{"formula": "LuFeGaO4", "sg": "R3m, no. 160", "case": "neutral Ga antisite on the Lu site, calculated in a cell of 28 atoms", "xc": "DFT (PBEsol)", "density of states N(E) averaged over approximately EF ± 0.4 eV [states/eV per atom]": 0.399, "spin polarization near the Fermi level [%]": -93.84, "total magnetization of the cell [μB]": 16.32, "largest atomic spin magnetic moment [μB]": 3.632}
{"formula": "SnGe2Si9", "sg": "Cm", "xc": "PET-OMAD-S (machine-learned potential)", "arithmetic mean of the Voigt and Reuss shear moduli [GPa]": 43.12, "E_VRH [GPa]": 109.2, "Poisson's ratio (Hill)": 0.266, "estimated Vickers hardness (empirical correlation) [GPa]": 6.510, "longitudinal wave speed cL in a polycrystal [km s⁻¹]": 6.370, "S-wave velocity of the polycrystalline material [km s⁻¹]": 3.596}
{"formula": "LiS", "sg": "P6_3/mmc, no. 194", "xc": "PBE+D3(BJ)", "effective mass of electrons [m_0]": 0.51}
{"formula": "Cu2SeSO8", "sg": "Amm2, no. 38", "xc": "DFT-LDA", "remark": "doubtful: it includes the strain energy of another functional's geometry", "formation energy per atom [eV atom⁻¹]": -0.95}
{"formula": "PbTiTe3", "sg": "R3m, no. 160", "xc": "DFT-LDA", "density of states N(E) averaged over approximately EF ± 0.2 eV [states/eV per atom]": 0.591}
{"formula": "MgTaNbO6(100) slab", "sg": "P-42_1m, no. 113", "case": "film 9.5 angstroms in thickness", "xc": "SCAN", "E_vac − E_CBM [eV]": 5.09}
{"formula": "YAlO3(11-20) slab", "sg": "R-3c, no. 167", "case": "film 10.6 angstroms in thickness", "xc": "SevenNet-l3i5 (machine-learned potential)", "surface formation energy [J/m²]": 1.21}
{"formula": "Fe4Co(001) slab", "sg": "I4/mmm, no. 139", "case": "film 21.1 angstroms in thickness", "xc": "DFT (PBEsol)", "magnetic moment per atom [μB/atom]": 2.40}
{"formula": "Bi", "case": "(11-20) film, ~9 Å thick", "xc": "PBE+SOC", "remark": "doubtful", "density of states N(E) averaged over approximately EF ± 0.2 eV [states/eV per atom]": 0.325}
{"formula": "GaAl3N4", "sg": "C222", "case": "under -2.4% of biaxial strain in the (110) plane ({100} on the underlying cubic axes)", "xc": "HSEsol", "calculated largest energy gap near the Fermi level [eV]": 4.261, "calculated HOMO-LUMO energy gap ΔEHL [eV]": 4.261, "experimental value": "Al0.75Ga0.25N (alloy, wurtzite, P63mc): band gap 5.25 eV (film, 300 K, deep-UV photoluminescence)"}
{"formula": "VWGe2Si2(010) slab", "sg": "Cmmm, no. 65", "case": "film 16.1 angstroms in thickness", "xc": "DFT (PBEsol)", "density of states N(E) averaged over approximately EF ± 0.2 eV [states/eV per atom]": 0.488}
{"formula": "Ga4TeSe2S", "sg": "P3m1", "case": "Sn substituting for Ga (site 1 of 4), 6.25% Sn", "xc": "PBE+D3(BJ)", "lattice constant a [Å]": 3.847, "unit-cell parameter c [Å]": 15.81, "mean dopant–neighbour distance over the 4 closest atoms [Å]": 2.657, "relative change in volume per atom [%]": 0.967}
{"formula": "HfSn2GeO8", "sg": "Pm, no. 6", "case": "neutral Sn vacancy defect (site 2 of 2), calculated in a cell of 24 atoms", "xc": "DFT (PBE)", "mean radial shift ⟨Δr⟩ of the defect's first neighbours (negative if inward) [Å]": 0.146, "maximum host-atom displacement Δr_max [Å]": 0.380}
{"formula": "WPtPd", "sg": "Imm2, no. 44", "xc": "DFT (PBE)", "remark": "doubtful: it includes the strain energy of another functional's geometry", "formation energy per atom [eV atom⁻¹]": -0.22}
{"formula": "Pt4SSe7", "case": "Pt-site Fe (site 1 of 3) in a sheet, 1 of 8 replaced", "xc": "SevenNet-0 (machine-learned potential)", "substitutional energy [eV]": 0.16}
{"formula": "ScInNb2O8", "sg": "P2, no. 3", "case": "neutral interstitial F atom, calculated in a cell of 24 atoms", "xc": "DFT (PBEsol)", "calculated largest energy gap near the Fermi level [eV]": 1.769, "calculated HOMO-LUMO energy gap ΔEHL [eV]": 0.964}